Task: estimate the DFT (PBE) result for Na3WN3 [Cc].
Answer: a 13.84 angstrom, lattice parameter b 11.12 angstrom, unit-cell parameter c 6.431 angstrom and β (conventional cell) 117.1 deg
Experiment gives Na3WN3 (Cc) a = 13.81, b = 10.983, c = 6.395 Å (diffraction, on the paper's own axes).

Task: estimate the r²SCAN+D3(BJ) result for In substituting for Sn in alpha-SnO [P4/nmm] (1 in 16).
Answer: a 3.779 angstrom, unit-cell parameter c 4.739 angstrom, doped-site bond distance d_avg, averaged over the 4 nearest neighbours 2.324 angstrom and ΔV/V (per-atom volumes) -1.605 %

Q: What does DFT (PBE) give for Pb incorporated on the Li sublattice (PbLi) (site 1 of 2) in Li2TaNbO6 [No. 146] (1 in 8)?
A: The a is 5.340 angstrom, the unit-cell parameter c is 13.91 angstrom, the doped-site bond distance d_avg, averaged over the 6 nearest neighbours is 2.528 angstrom and the ΔV/V (per-atom volumes) is 5.557 %.

Task: estimate the DFT (r2SCAN) result for Al substituting for Mg in SrMg2Sb2 [P-3m1] (1 in 12).
Answer: a 4.730 angstrom, unit-cell parameter c 7.810 angstrom, doped-site bond distance d_avg, averaged over the 4 nearest neighbours 2.793 angstrom and ΔV/V (per-atom volumes) -0.506 %

Task: estimate the DFT (PBE) result for rutile tin(IV) oxide.
Answer: a 4.832 angstrom and unit-cell parameter c 3.243 angstrom
As measured, SnO2 (P42/mnm) has a = 4.74 Å.

Q: What does DFT (PBE) give for NaNdS2 [No. 166]?
A: The a is 4.130 angstrom, the unit-cell parameter c is 19.89 angstrom, the density is 3.922 g/cm3, the mean distance to the closest neighbouring atom is 2.867 angstrom and the minimum distance between any two atoms is 2.828 angstrom.
Measurements on it find a = 4.089, c = 20.024 Å (powder, diffraction).

Q: What does DFT (PBEsol) give for AgInSTe [No. 160]?
A: The a is 3.961 angstrom and the unit-cell parameter c is 19.93 angstrom.

Task: estimate the DFT (PBEsol) result for Cu substituting for Ni in PdNiGeSi [Pmm2] (12.5% Cu).
Answer: a 3.294 angstrom, lattice parameter b 3.294 angstrom, unit-cell parameter c 4.976 angstrom, doped-site bond distance d_avg, averaged over the 10 nearest neighbours 2.645 angstrom and ΔV/V (per-atom volumes) 0.626 %

Q: What does DFT (PBEsol) give for Ce2Cu3Zn [No. 8]?
A: The a is 9.786 angstrom, the lattice parameter b is 4.413 angstrom, the unit-cell parameter c is 6.301 angstrom, the density is 8.379 g/cm3, the mean distance to the closest neighbouring atom is 2.642 angstrom and the β (conventional cell) is 128.6 deg.

Task: estimate the DFT (PBE) result for WMo7N8 [No. 10].
Answer: a 4.957 angstrom, lattice parameter b 2.857 angstrom, unit-cell parameter c 11.44 angstrom and β (conventional cell) 90.00 deg

Q: What does DFT (PBE) give for cubic strontium hafnium oxide [No. 221]?
A: The a is 4.138 angstrom, the density is 7.359 g/cm3, the mean distance to the closest neighbouring atom is 2.241 angstrom and the average distance between Hf and its 6 nearest neighbours is 2.069 angstrom.
When it is measured, a = 4.08 Å (perovskite, cubic perovskite cell). When SrHfO3 (perovskite) is measured, the density is 7.74 g/cm³ (from unit-cell volume).

Task: estimate the DFT (PBE) result for Mg substituting for Al in In2GaAlN4 [Pm] (1 in 4).
Answer: a 5.553 angstrom, lattice parameter b 3.382 angstrom, unit-cell parameter c 5.848 angstrom, doped-site bond distance d_avg, averaged over the 4 nearest neighbours 2.139 angstrom and ΔV/V (per-atom volumes) 1.171 %

Q: What does DFT (PBE) give for La5YO9 [No. 156]?
A: The a is 3.906 angstrom and the unit-cell parameter c is 18.41 angstrom.

Q: What does DFT (r2SCAN) give for rock-salt SiC [Fm-3m]?
A: The a is 4.029 angstrom.

Task: estimate the DFT (r2SCAN) result for WGeSi [I4mm].
Answer: a 3.268 angstrom and unit-cell parameter c 7.993 angstrom

Q: What does DFT (PBEsol) give for Mo incorporated on the Ti sublattice (MoTi) in Ti2NbCN2 [No. 71] (25% Mo)?
A: The a is 3.036 angstrom, the lattice parameter b is 4.295 angstrom, the unit-cell parameter c is 9.187 angstrom, the doped-site bond distance d_avg, averaged over the 6 nearest neighbours is 2.173 angstrom and the ΔV/V (per-atom volumes) is 0.785 %.